Simulation summary

Crystal, Symmetry, Theory, Remark, Computed energy band gap [eV], measured
ZrTiVO6, Pna21, r²SCAN+U, -, 0.99, -
o-TbMnO₃, -, r²SCAN, 4f levels left out, 0.94, "smallest direct gap 1.7 eV (single crystal, 295 K, ellipsometry)"
Bi3Sb5Te3Se9, P21/m, r²SCAN+rVV10, -, 0.38, -
Ta₃B, "R3̄c, no. 167", r²SCAN, -, 0.00, -
MgAl₂O₄ spinel, -, HSE, -, 7.18, -
Rb₂ZnSb₂Te₅, "Pnma, no. 62", HSEsol, -, 1.16, -
Nb₅Ru₄B, "P2/m, no. 10", r²SCAN, -, 0.00, -
Pb₅TiO₈, "Cccm, no. 66", HSE, -, 2.37, -
SrCrN₂, "I4̄2d, no. 122", HSE, -, 0.14, -
Sr₃Cu₂Tc₃O₁₀, "P1̄, no. 2", r²SCAN+U, -, 1.13, -
TiCF7, P-1, r²SCAN+U+rVV10, -, 2.89, -
Ba2C3, C2/m, HSE, -, 0.70, -